At the GFN1-xTB (tight binding) level, beta-silicon carbide (+3% biaxial strain in the (110) plane, other dimensions held) shows a conduction-band effective mass of 0.44 m_0. In experiments on unstrained SiC (zincblende, F-43m), the electron mass is 0.31 m_e.

At the optB86b-vdW level, rocksalt strontium sulfide in Fm-3m shows a conduction-band effective mass of 0.41 m_0.

At the PBE level, zinc-blende CdS in F-43m (at 2 GPa) shows a conduction-band effective mass of 0.12 m_0. Measurements on CdS (P63mc) at ambient pressure find an electron mass of 0.2 m_e (300 K).

At the vdW-DF level, wurtzite ZnS in P63mc (-1% uniaxial strain along [0001]) shows a conduction-band effective mass of 0.17 m_0. Experimentally, unstrained ZnS (P63mc) has an electron mass of 0.28 m_e (experimental value quoted from Madelung's 1992 compilation).

At the PBEsol level, MgO in Fm-3m shows a conduction-band effective mass of 0.34 m_0.

According to TPSS, wurtzite germanium carbide (at 3 GPa) has a conduction-band effective mass of 0.33 m_0.

At the PBEsol level, Mg2PI in R-3m shows a conduction-band effective mass of 0.26 m_0.

At the PBE level, HfNiGe in F-43m shows a conduction-band effective mass of 0.64 m_0.